| compound | system | measured | functional | volume [Å³ per atom] |
|---|---|---|---|---|
| ZB InP | -2% uniaxial deformation along [111] | unstrained InP (F-43m): volume 25.03 Å³/atom (diffraction) | PBE+D3(BJ) | 26 |